Simulation summary

rock-salt BaO (Fm-3m) by DFT (PBE) → ΔE_f -2.5 eV per atom; vs expt.: formation enthalpy = -556.7 kJ/mol
copper iron disulfide (I4̄2d, #122) by DFT (PBEsol) → Fe spin magnetic moment m_s 2.67 Bohr magnetons; vs expt.: ordered moment = 3.85 μB (for Fe)
Cu₃SbSe₃ (Pnma, #62), on the r2SCAN structure by DD-r²SCANH with spin-orbit coupling → theoretical smallest direct gap 1.32 eV
kotoite-type trinickel diborate by r²SCAN+D4 → ΔE_f -1.8 eV per atom
ulexite (NaCaB₅O₆(OH)₆·5H₂O) by r²SCANh → elastic constant C33 67.0 GPa, elastic constant C44 18.3 GPa, elastic constant C66 13.1 GPa
α-quartz germanium oxide (P3₁21, #152) by BEEF-vdW → theoretical smallest direct gap 3.35 eV; vs expt.: band gap = 6.6 eV (hexagonal, quartz type)
Cs2Sb (Pnma) by r²SCAN+rVV10 → ΔE_f -0.6 eV per atom
BaV₂O₅(SeO₃) (Pnma, #62), on the r2SCAN structure by GLLB-SC → theoretical electronic band gap 3.1 eV; vs expt.: band gap = 2.13 eV (powder, UV-vis diffuse reflectance)
1T-vanadium(IV) selenide by r²SCANh → theoretical electronic band gap 0.0 eV
cerium tritelluride (Cmcm, #63) by revPBE (remark: it relaxed far from the starting structure; in its own antiferromagnetic order) → net magnetization 0.0 μ_B/atom
cubic potassium niobium oxide by r2SCAN meta-GGA → ν_iso 0.235, elastic constant C11 424 GPa, elastic constant C12 80.3 GPa, elastic constant C13 80.3 GPa, elastic constant C33 424 GPa; vs expt.: C11 = 255 GPa (cubic, high-temperature cubic phase), C12 = 80 GPa (cubic perovskite)
skutterudite cobalt triarsenide by DFT (PBEsol) → ΔE_f -0.4 eV per atom